Pd2Pt3Cu [P-3m1] by r2SCAN → minimum Pt–Cu interatomic distance 2.63 Å, d<sub>NN</sub>(Pd–Pd) 2.74 Å, d<sub>NN</sub>(Pt–Pt) 2.74 Å
CsSnAs [C2/m] by HSE06 → calculated direct band gap 0.31 eV, calculated energy gap including spin-orbit interaction 0.30 eV, calculated E<sub>g</sub>^dir (with SOC) 0.30 eV
K<sub>2</sub>BrClF<sub>8</sub> [Immm, orthorhombic] by r2SCAN → average electron effective mass 5.80 m_0
Ti<sub>8</sub>Sn<sub>2</sub>Sb [C2/m, monoclinic] by r2SCAN → Ti 3d orbital occupancy per atom 3.0, band center ε_3d − E<sub>F</sub> of occupied Ti states -1.35 eV, Sn 5s orbital occupancy per atom 1.4, band center ε_5s − E<sub>F</sub> of occupied Sn states -8.20 eV, Sn 5p orbital occupancy per atom 3.2, band center ε_5p − E<sub>F</sub> of occupied Sn states -3.10 eV
Sr<sub>2</sub>CaPt<sub>7</sub>Al<sub>2</sub> [R-3m, rhombohedral] by r2SCAN → D(E<sub>F</sub>) 0.36 per eV per atom
LaAsS [Pnma, orthorhombic] by r2SCAN → modulus of rigidity 47.7 GPa, E-modulus 118 GPa, Poisson ratio (ν) 0.24, crystallographic density D<sub>x</sub> 5.66 g/cm3, modulus of hydrostatic compression 75.8 GPa, universal anisotropy 0.25
La<sub>8</sub>Ir<sub>3</sub>PdAu<sub>4</sub> [R-3m, rhombohedral] by r2SCAN → mean net atomic charge of La from Bader analysis 1.48 e, mean net atomic charge of Ir from Bader analysis -1.84 e, mean net atomic charge of Pd from Bader analysis -1.44 e, mean net atomic charge of Au from Bader analysis -1.23 e
Y<sub>4</sub>AgZn<sub>3</sub> [P4/mmm, tetragonal] by r2SCAN → bare intraband plasma frequency ħω_p 3.67 eV, minimum Drude plasma frequency over polarization directions 3.34 eV, lowest plasmon excitation energy 12.20 eV, negative of the ratio of the real to the imaginary part of the permittivity at 633 nm 0.04, total solar absorptance of an opaque surface 46 %, luminous transmittance of a 10 nm thick film 32 %
BaAgTe<sub>2</sub>S<sub>4</sub> [I-42m, tetragonal] by r²SCAN+rVV10 → ρ × λ (worst axis) 32.1 ×10⁻¹⁶ Ω m²
K<sub>3</sub>CuMg<sub>2</sub>F<sub>9</sub> [C2/m, monoclinic] by r²SCAN shifted to the HSE06 gap → long-wavelength limit of the optical refractive index n<sub>∞</sub> 1.41, electronic part of the relative permittivity (ε<sub>el</sub>) 1.99, real refractive index (589 nm) 1.42, long-wavelength Δn 0.014, birefringence at 589 nm 0.015, ν<sub>d</sub> 120
La [P6/mmm] by r2SCAN → imaginary part of the interband dielectric function at 3 eV 7.4, imaginary part of the interband dielectric function at 5 eV 2.7
Mo<sub>2</sub>O<sub>2</sub>(PO<sub>4</sub>)(P<sub>2</sub>O<sub>7</sub>) [P2<sub>1</sub>/c, monoclinic] by r²SCAN+U → total magnetic moment per atom 0.1 μ_B/atom
Sc<sub>4</sub>SnBiN<sub>2</sub> [P-6m2, hexagonal] by r2SCAN → C<sub>abs</sub>/V of a small sphere in water (400–700 nm) 20 μm²/μm³, C<sub>abs</sub>/V of a small sphere in water (700–1350 nm) 4.8 μm²/μm³
CuGe<sub>2</sub>Se<sub>4</sub> [P-42m, tetragonal] by r²SCAN+rVV10 → CIELAB lightness 58, CIE 1976 a* coordinate 0.00, color parameter b* -1, CIELAB chroma 1
Ba<sub>5</sub>Pd<sub>2</sub>Bi [I4/mcm, tetragonal] by r2SCAN → calculated energy band gap 0.0 eV
Cs6Au2ICl3 [C2/m] by r²SCAN+rVV10 → cell volume per atom 45 Å^3/atom
NH<sub>4</sub>K<sub>5</sub>Zn<sub>4</sub>Sn<sub>5</sub>S<sub>17</sub> [I-4m2, tetragonal] by r²SCAN+rVV10 → cell volume per atom 25 Å^3/atom; vs measured: volume = 25.66 Å³/atom (293 K, diffraction)
La<sub>2</sub>ScNiRh<sub>2</sub>Sn<sub>3</sub> [Amm2, orthorhombic] by r2SCAN → reflectivity (450 nm) 52 %, reflectivity (550 nm) 52 %, reflectivity (633 nm) 54 %, reflectivity (650 nm) 54 %
NaCaNpBr<sub>6</sub> [P-31c, trigonal] by r²SCAN+U → magnetic moment at the Np site 3.77 μB
Fe<sub>2</sub>MnAl [P4/mmm, tetragonal] by r2SCAN → imaginary part of the interband dielectric function at 3 eV 12, imaginary part of the interband dielectric function at 5 eV 6.5
NiCuSn [P4<sub>2</sub>/mmc, tetragonal] by r2SCAN → CIELAB lightness 73, CIE 1976 a* coordinate -1, color parameter b* -2, CIELAB chroma 2
MnB [I41/amd] by r2SCAN → imaginary part of the interband dielectric function at 3 eV 13, imaginary part of the interband dielectric function at 5 eV 9.9
CoPt6Zn [P4/mmm] by r2SCAN → magnetization 0.30 T, spin polarization at E<sub>F</sub> 11 %
KBaYSi<sub>2</sub>O<sub>7</sub> [P2<sub>1</sub>/c, monoclinic] by r²SCAN shifted to the HSE06 gap → RI (λ = 589 nm, ⊥ ab plane) 1.69, refractive index at 589 nm for light polarized along b 1.71, index of refraction for a-polarized light (589 nm) 1.71